DFT results

AsBr6Cs2Li (P4/mmm), in the Cs2LiSbBr6 lattice by DFT (PBEsol) => mean distance to the nearest neighbour 2.880 Å, mean distance from the As site to its 6 nearest neighbours 2.700 Å
Sn (Fm-3m) by DFT (PBE) => elastic constant C44 15.30 GPa
Al3AsSb2 (Imm2) by DFT (PBE) (remark: doubtful) => mean electronic relative permittivity 11.53
ordered Na0.5K0.5Cl0.5I0.5 (R3m), P = 2 GPa by r2SCANh => computed smallest direct gap 4.786 eV
Ti-Nb-Co compound TiNbCo4 (F-43m), (111) biaxial strain, ε = +2.4% by DFT (PBEsol) => magnetic moment 0.2 μB/atom
half-Heusler PtSbSc by DFT (PBEsol) => density 9.553 g/cm³, mean distance to the nearest neighbour 2.733 Å, lattice constant a 6.313 Å, mean distance from the Sc site to its 4 nearest neighbours 2.733 Å [lab value: a = 6.312 Å (powder)]
copper aluminum titanium oxide CuAlTi2O6 (R3), (0001) biaxial strain, ε = -0.75% by HSE06 hybrid DFT => computed smallest direct gap 2.240 eV
wurtzite CuCl (P63mc), +2% uniaxial strain along [1-100] by DFT (PBE) => energy relative to the unstrained cell 0.645 meV/atom, uniaxial stress, positive in tension 0.612 GPa
cobalt platinum silicide Co2PtSi6 (Immm), (100) biaxial strain, ε = -2.25% by DFT-LDA => density of states within about 0.2 eV of the Fermi level 0.274 states/eV per atom, energy relative to the unstrained cell 13.41 meV/atom, mean in-plane stress, positive in tension -7.305 GPa
Al3AsNP (P3m1), uniaxially strained by -0.75% along [0001] by HSE03 => computed band gap 0.0 eV
tantalum zirconium carbide Ta2ZrC3 (I4/mmm) by PET-MAD-S 1.6 (machine-learned potential) => formation energy -0.8 eV/atom
YTiAl2O6 (R3) by MACE-MPA-0 (machine-learned potential) => bulk modulus 184 GPa
Au-Sn compound AuSn2 (Fm-3m) by DFT (PBEsol) => density of states within about 0.2 eV of the Fermi level 0.531 states/eV per atom, mean Fermi velocity 9.654 10⁵ m/s, Drude plasma energy (mean over directions) 7.771 eV, resistivity times mean free path, ρλ (mean over directions) 8.651 10⁻¹⁶ Ω m²
Mg-Tl-In compound Mg2TlIn (F-43m) by rSCAN => volume 25 Å³/atom
ordered GeZr0.5Ti0.5O3 (Fm-3m) by DFT (PBE) => density 4.919 g/cm³, mean distance to the nearest neighbour 2.131 Å, lattice constant a 8.008 Å, mean distance from the Ge site to its 12 nearest neighbours 2.832 Å
alpha-CuInSe2, uniaxially strained by -2% along [001] by MACE-MPA-0+D3(BJ) (machine-learned potential) => volume 24 Å³/atom [lab value: unstrained CuInSe2 (I-42d): volume = 24.26 Å³/atom (diffraction)]
ordered Mg0.5Zn0.5O (Cm) by DFT (PBEsol) => volume 12 Å³/atom
AlAsBiGa (I212121), under biaxial strain of +2% in the (001) plane, other dimensions fixed by MACE-MPA-0 (machine-learned potential) => energy relative to the unstrained cell 7.213 meV/atom, mean in-plane stress, positive in tension 1.957 GPa
AlAsPSb (P3m1) by DFT (PBEsol) => formation energy 0.0 eV/atom
hafnium tin oxide HfSn3O8 (P-4m2), in the HfZr3O8 lattice by DFT (PBEsol) => computed smallest direct gap 1.223 eV
NaCl-type BaS, in the BaSe lattice by DFT (PBEsol) (remark: without LO-TO splitting) => highest zone-center phonon 111 cm-1 [lab value: unstrained BaS (Fm-3m): highest zone-centre phonon = 150 cm⁻¹ (infrared reflection TO mode)]
YH3 (Fm-3m) by AM05 => volume 8 Å³/atom [lab value: YH3 (P-3c1): volume = 9.57 Å³/atom (diffraction)]
SiZr2GeO8 (Pmm2) by PBE+D3(BJ) => electron effective mass 0.35 m_e
barium lead tin oxide BaPb2Sn3O9 (P4/mmm) by DFT (PBE) => lattice constant a 4.148 Å, lattice constant c 12.43 Å, density 8.163 g/cm³, mean distance to the nearest neighbour 2.240 Å, shortest distance from Sn to its first shell of neighbours 2.056 Å, longest distance from Sn to its first shell of neighbours 2.103 Å